BaSiS3 (space group C2/m) by WC → volume 24.1 Å³/atom
CaAuAs (space group P63mc, hexagonal) by PET-OMAD-S (machine-learned potential) → volume 21.8 Å³/atom
MgPSe3 (space group R-3, rhombohedral) by rVV10 → volume 24.4 Å³/atom [expt.: volume 23.91 Å³/atom (diffraction)]
Ta2Nb (space group I4/mmm) by MACE-MPA-0 (machine-learned potential) → volume 18.3 Å³/atom